DFT results

| compound | symmetry | case | measured | functional | result |
|---|---|---|---|---|---|
| RhSn4 | P3121 | - | - | LDA | density of states within about 0.4 eV of the Fermi level 0.333 states/eV per atom |
| Cs2IrF6 | P-3m1 | - | volume 18.78 Å³/atom (296 K, diffraction) | r2SCAN | volume 18.7 Å³ per atom |
| Ir1 Ni1 Si1 | P4/nmm | at 1.5 GPa | - | BEEF-vdW | density of states within about 0.2 eV of the Fermi level 0.814 states/eV per atom |
| Cd3 Cu2 Mn3 | Immm | - | - | LDA | net magnetic moment 1.38 μB per atom |